DFT results

At the hybrid DFT (HSE06) level, ErTlS<sub>2</sub> [R-3m] (remark: doubtful) shows a calculated electronic band gap of 1.92 eV.

At the r²SCAN+rVV10 level, C<sub>5</sub>FeS<sub>5</sub> [C2/c] (P = 2 GPa) shows a longest Fe–neighbour distance in the first coordination sphere of 1.783 Å and a volume change of -14.06 %.

At the SOGGA level, Y<sub>2</sub>FeC [Immm] ((001) in-plane biaxial strain of -1%) shows a cell volume per atom of 19.8 Å^3/atom.

According to r²SCAN+rVV10, HfNbSnS<sub>6</sub> [R3] has a D(E) averaged from about 0.2 eV below to about 0.2 eV above E<sub>F</sub> of 0.232 states/eV per atom, a Hill-averaged shear modulus G<sub>H</sub> of 24.14 GPa, a Hill-averaged Young's modulus of 59.22 GPa, a second-order elastic constant C<sub>11</sub> of 131.2 GPa, a second-order elastic constant C<sub>12</sub> of 31.12 GPa and a second-order elastic constant C<sub>13</sub> of 9.90 GPa.

At the r²SCAN+D3(BJ) level, BaAg<sub>2</sub>Bi<sub>4</sub> [Cmmm] (remark: doubtful) shows a D(E) averaged from about 0.2 eV below to about 0.2 eV above E<sub>F</sub> of 0.406 states/eV per atom.

According to DFT (PBEsol), PdNiIn<sub>2</sub>Bi [P3m1] ((10-10) in-plane biaxial strain of +1.5%) has a calculated electronic band gap of 0.00 eV.

At the r²SCAN+D3(BJ) level, C<sub>6</sub>H<sub>2</sub>F<sub>4</sub> [P2<sub>1</sub>/c] (P = 2 GPa) shows an a-axis length of 4.299 Å, a lattice parameter b of 9.658 Å, a lattice constant c of 5.820 Å, a theoretical density of 2.136 g/cc, a mean nearest-neighbour (NN) spacing of 1.253 Å and a shortest center-to-vertex distance in the F coordination polyhedron of 1.339 Å. In experiments on C6H2F4 (P21/c), a = 4.472, b = 10.285, c = 6.342 Å (single crystal, 135 K, single-crystal diffraction, on the paper's own axes).

According to MACE-MPA-0 (machine-learned potential), Rb<sub>2</sub>KAu<sub>3</sub>Sb<sub>2</sub> [R-3m] has a Hill-averaged shear modulus G<sub>H</sub> of 4.34 GPa, a Hill-averaged Young's modulus of 12.21 GPa, a second-order elastic constant C<sub>11</sub> of 30.38 GPa, a second-order elastic constant C<sub>12</sub> of 13.91 GPa, a second-order elastic constant C<sub>13</sub> of 15.35 GPa and a second-order elastic constant C<sub>33</sub> of 48.73 GPa.